Formula  Space group  Case  Theory  Calculated bandgap energy [eV]  experiment
In2Au  Fm-3m  +1% uniaxial strain along [001], other dimensions held  DFT (PBEsol)  0.00  unstrained In2Au (Fm-3m): band gap 0 eV (a metal, no gap)
ε-ZrH2  -  at 5 GPa  DFT-LDA  0.00  -
GaN  -  -3% uniaxial strain along [0001]  r2SCANh  3.14  unstrained GaN (wurtzite, P63mc): band gap 3.44 eV (300 K)
LaKS2  R-3m  +4.5% biaxial strain in the (0001) plane  HSE06@PBE  3.71  LaKS2 (R-3m): band gap 3.82 eV (doped, band edge in photoluminescence excitation)
beta-BeO  -  -  GW (G0W0 from PBEsol)  9.95  BeO (wurtzite, P63mc): band gap 10.6 eV
LiNO3  R-3c  -  DFT (PBEsol)  3.03  -
Pt2Mo-type Ni2V  Immm  -  WC  0.00  -
B1 MgSe  -  -  HSE06@PBE  2.71  MgSe (zincblende, F-43m): band gap 4.0 eV